compound & space group & case & method & remark & result & expt. \\
\hline
hexagonal Al$_3$Ag & P$\bar{6}$m2 & (11$\bar{2}$0)-oriented surface, 13.0 Å thick film & r²SCAN & doubtful & density of states within about 0.2 eV of the Fermi energy 0.455 states/eV per atom & - \\
trigonal Al$_2$Ga$_4$N$_5$P & P3m1 & $\mathrm{Sn_{Al}}$ defect (next to 4 N), 1-in-8 replacement & r2SCAN+rVV10 & - & density of states within about 0.4 eV of the Fermi energy 0.063 states/eV per atom & - \\
L10 ZnNi & - & (110)-oriented surface, 9.6 Å thick film & WC & - & density of states within about 0.2 eV of the Fermi energy 0.455 states/eV per atom & - \\
rhombohedral AlGaPSb & R3m & (11$\bar{2}$0)-oriented surface, 4.1 Å thick film & GGA-PBE & - & conduction band minimum below the vacuum level 3.71 eV & - \\
ordered BiSbSe0.5S0.5Te2 & - & substitutional Sn impurity at the Sb site (SnSb) (site 2 of 2) in a sheet, 1 out of 4 & PBEsol+D3 & doubtful: it includes the strain energy of another functional's geometry & ΔE$_{sub}$ -0.11 eV & - \\
tetragonal AgO & P4$_2$/mmc & (101)-oriented surface, 11.1 Å thick film & GGA-PBEsol & - & average nearest-neighbor distance 2.065 Å; film thickness t from the outermost nuclear positions 9.369 Å; minimum nearest-neighbour distance 2.034 Å & - \\
TaWMoSi6 & Fmm2 & - & PET-MAD-S 1.6 (machine-learned potential) & - & enthalpy of formation -0.37 eV atom⁻¹ & - \\
monoclinic SnZrS$_4$ & P2/m & atomically thin sheet, 2 layers thick & PBE+D3(BJ) & doubtful: the gap is so narrow that the bands may be inverted & harmonic mean of the directional hole effective masses 0.334 m_0 & - \\
trigonal SnSSe & P3m1 & neutral $\mathrm{V_{S}}$ defect (site 2 of 2), calculated in a cell of 24 atoms & LDA & - & calculated largest gap near E$_F$ 0.392 eV; calculated energy gap between occupied and unoccupied states 0.392 eV & SnSSe (alloy, P-3m1): band gap = 1.59 eV (nanostructure, diffuse reflectance) \\
ZrSiC2 & R3m & neutral C-on-Zr antisite, under +3.6% of biaxial strain in the (0001) plane (on the ordered crystal's own axes), 28-atom cell, from the pure elements & GGA-PBEsol & - & energy of formation 4.47 eV & - \\
monoclinic CdBaOSe & Pm & - & PW91 & - & electron band mass 0.26 m_0 & - \\
rhombohedral BiNaS$_2$ & R$\bar{3}$m & $\mathrm{As_{S}}$ defect, 1-in-14 replacement & GGA-PBE & - & net μ$_{spin}$ per cell 0.978 μB; largest local magnetic moment (spin contribution) 0.228 μB & - \\
trigonal AlInPAs & P3m1 & (11$\bar{2}$0)-oriented surface, 6.2 Å thick film & HSE06@PBE & - & calculated bandgap energy 1.47 eV & - \\
C & Fd-3m & (111) surface, 10.3 Å film, hydrogen-capped & GGA-PBEsol & - & surface formation energy with respect to the bulk and H$_2$ molecules -0.923 J m⁻² & - \\
In & Im-3m & (001) surface, 13.3 Å film & PET-OMat-S (machine-learned potential) & - & surface energy γ 0.40 J m⁻² & In (I4/mmm): mean surface energy = 0.63 J/m² (generally measured just below melting point) \\
ScInGa2O6 & P-3m1 & - & GGA-PBEsol & - & lattice parameter a 3.308 Å; unit-cell parameter c 11.86 Å; density 5.838 g/cc; average nearest-neighbor distance 1.979 Å; minimum nearest-neighbour distance 1.910 Å & - \\
trigonal AlGa$_2$As$_2$Sb & P3m1 & neutral $\mathrm{Sb_{i}}$ defect, relative to the pure elements, supercell of 24 atoms & PET-MAD-S 1.6 (machine-learned potential) & - & energy of formation 4.02 eV & - \\
monoclinic Sn$_3$HfS$_4$Se$_4$ & Pm & atomically thin sheet, 1-layer & HSE06@PBE & doubtful & conduction band minimum below the vacuum level 5.47 eV & - \\
monoclinic MoWO$_4$ & Cm & atomically thin sheet, 3 layers thick & PBE+D3(BJ) & - & average nearest-neighbor distance 2.030 Å; thickness between the outermost atoms 12.49 Å; mean layer spacing 5.012 Å & - \\
1T-HfS$_2$ & P$\bar{3}$m1 & - & PBE+D3(BJ) & - & lattice parameter a 3.606 Å; unit-cell parameter c 5.768 Å; density 6.204 g/cc; average nearest-neighbor distance 2.541 Å; mean interatomic distance between sulfur and its 3 nearest neighbouring atoms 2.541 Å & a = 3.635, c = 5.837 Å (octahedral coordination), density = 6 g/cm³ (hexagonal) \\
NaLiMnTa3O8 & R3m & - & GGA-PBEsol & - & magnetic moment per atom 0.15 μB/atom & - \\
delta′-NbN & P63/mmc & (10-10) surface, 7.7 Å film & GGA-PBEsol & - & density of states within about 0.2 eV of the Fermi energy 0.469 states/eV per atom & - \\
hexagonal MnTe & P6$_3$/mmc & (11$\bar{2}$0)-oriented surface, 8.1 Å thick film & LDA & doubtful & surface energy γ 1.01 J m⁻² & - \\
Nb2SSe3 & P3m1 & neutral B interstitial, 24-atom cell & r2SCAN+D3(BJ) & doubtful & density of states within about 0.4 eV of the Fermi energy 0.437 states/eV per atom & - \\